DFT results

With DFT-r2SCAN, we obtain for LaTa3 in Fm-3m a calculated band gap of 0.00 eV.

Calculations on cadmium beryllium sulfide (Cd3BeS4) in Pm, no. 6 with r²SCANh yield an atomic volume of 22.1 Å^3/atom.

Calculations on Cu4Be3B3S10 in C2 with DFT-PBE yield a modulus of rigidity (G) of 54 GPa and a modulus of elasticity of 137 GPa.

Calculations on TaMn4As4F in I-4, no. 82 with r²SCAN+rVV10 yield a ρ of 5.50 g/cm^3, an energy relative to competing phases of 368 meV per atom and a cohesive energy of 4.02 eV per atom.

With DFT-PBE, we obtain for BaCa(CO3)2 in P21/m a net magnetic moment μ of 0.00 Bohr magnetons per atom.

Calculations on barium zirconium tin oxide (Ba2ZrSnO6) in P4/mmm, no. 123 with HSEsol yield a calculated band gap of 5.34 eV. Experimentally, BaZr0.5Sn0.5O3 (alloy, Pm-3m) has a band gap of 4.2 eV (UV-vis diffuse reflectance at room temperature).

With DFT-r2SCAN, we obtain for strontium calcium silicide (SrCaSi) in Pnma, no. 62 (temperature: 300, doping: 20) a conductivity effective mass at an electron concentration of 10²⁰ cm⁻³ and 300 K of 0.36 mₑ, a Fermi surface complexity factor at 300 K for an electron concentration of 10²⁰ cm⁻³ of 1.1, a maximum n-type power factor along the best axis at 300 K (τ = 10 fs) of 6.6 μW/(cm K²), a hole m*_cond at p = 10²⁰ cm⁻³ and 300 K of 0.87 mₑ, a complexity factor (p-type, 10²⁰ carriers/cm³, 300 K) of 3.3 and a maximum p-type power factor along the best axis at 300 K (τ = 10 fs) of 20.1 μW/(cm K²).

With DFT-r2SCAN, we obtain for scandium trifluoride in Pnma, no. 62 a net magnetic moment μ of 0.00 Bohr magnetons per atom.

Calculations on rubidium manganese scandium telluride (RbMn2ScTe4) in Fmm2, no. 42 with r²SCAN+rVV10 yield a calculated band gap of 1.46 eV.

With DFT-PBE, we obtain for BVO in Cc, no. 9 an atomic volume of 16.6 Å^3/atom. In the lab, BiVO4 (Pbcn) shows a volume of 13.51 Å³/atom (diffraction).

With DFT-PBE, we obtain for erbium monosilicide in Cmcm, no. 63 (remark: 4f moments left out) a net magnetic moment μ of 0.00 Bohr magnetons per atom.

Calculations on hafnium tantalum silicide (HfTaSi) in Fmmm, no. 69 with DFT-r2SCAN yield an atomic volume of 17.1 Å^3/atom.

Calculations on PtCOI2 in P-1, no. 2 with r²SCAN+rVV10 yield a calculated band gap of 1.59 eV.

With optB86b-vdW, we obtain for barium iridium silicide (BaIrSi) in P4/nmm, no. 129 a net magnetic moment μ of 0.00 Bohr magnetons per atom.

With DFT-r2SCAN, we obtain for titanium vanadium boride (TiVB4) in R-3m, no. 166 a modulus of rigidity (G) of 256 GPa and a modulus of elasticity of 581 GPa.

With DFT-PBE, we obtain for Fe2P-type Pd2Ge a bulk modulus B0 of 153 GPa.

Calculations on lithium barium telluride (Li4BaTe3) in R-3m, no. 166 with DFT-PBE yield a ρ of 4.01 g/cm^3, an energy relative to competing phases of 12 meV per atom and a cohesive energy of 3.17 eV per atom.

With DFT-HSE06, we obtain for half-Heusler HfIrSb a calculated band gap of 1.69 eV.

Calculations on neodymium gold arsenide (NdAu5As2) in P2_1/m, no. 11 with DFT-r2SCAN yield a ρ of 13.49 g/cm^3, an energy relative to competing phases of 32 meV per atom and a density of states at the Fermi level of 0.16 per eV per atom.

Calculations on SrGd2Al2O7 in I4/mmm with DFT-PBE yield an E_f of -3.18 eV per atom.

Calculations on cesium holmium telluride (Cs5HoTe4) in P-4m2, no. 115 with DFT-PBE (remark: 4f moments left out) yield a net magnetic moment μ of 0.00 Bohr magnetons per atom.

Calculations on La2SeS2 in Pnma, no. 62 (gap: G0W0, wavelength: 589, thickness: 500) with G0W0@r²SCAN yield a calculated target G0W0 bandgap for the scissors-shifted spectrum of 1.85 eV.

With r²SCAN+rVV10, we obtain for KMnTe2 in I-4m2 an atomic volume of 32.7 Å^3/atom.

With r²SCAN+U, we obtain for calcium chromium vanadium oxide (Ca2CrVO6) in P2_1/c, no. 14 a ρ of 4.36 g/cm^3.

Calculations on KCr3V2S8 in C2/m with DFT-r2SCAN yield a calculated band gap of 0.00 eV.

With r²SCAN+rVV10, we obtain for cesium cadmium triiodide in P-1, no. 2 an atomic volume of 41.5 Å^3/atom.

Calculations on inverse trirutile Cr2MoO6 with r²SCAN+U yield a ρ of 5.29 g/cm^3 and an energy relative to competing phases of 12 meV per atom.

Calculations on double perovskite NaLa2TaO6 with DFT-r2SCAN yield an E_f of -3.35 eV per atom.

With scattering in proportion to the density of states in r²SCAN with spin-orbit coupling, we obtain for lead bismuth oxyiodide in P4/mmm, no. 123 (temperature: 300, doping: 20) an n-type Seebeck coefficient S (n = 10²⁰ cm⁻³, T = 300 K, scattering rate ∝ DOS) of -33 μV/K and a thermopower at p = 10²⁰ cm⁻³ and T = 300 K with a scattering rate proportional to the density of states of 175 μV/K.

With DFT-r2SCAN, we obtain for strontium gold oxide (SrAu2O4) in I4_1/a, no. 88 a modulus of rigidity (G) of 45 GPa and a modulus of elasticity of 119 GPa.

Calculations on potassium manganese chloride (KMnCl4) in P-1, no. 2 with r²SCAN+U+rVV10 yield an E_f of -1.60 eV per atom.

Calculations on iron molybdenum oxide (Fe2Mo4O15) in P-6, no. 174 with r²SCAN+U yield a ρ of 2.61 g/cm^3.